Simulation summary

Formula & Symmetry & Case & Method & Pourbaix decomposition energy at pH 7 and 1.23 V [eV/atom] & Fraction of non-O, non-H atoms dissolved or released as gas at pH 7 and 1.23 V [%] & PBR based on oxygen-containing solid products (pH 7, 1.23 V) \\
\hline
Ca2MgTeO6 & P21/c & pH: 7 & a Pourbaix diagram (r²SCAN, with tabulated energies of ions and oxides) & 0.11 & 100 & 0.0 \\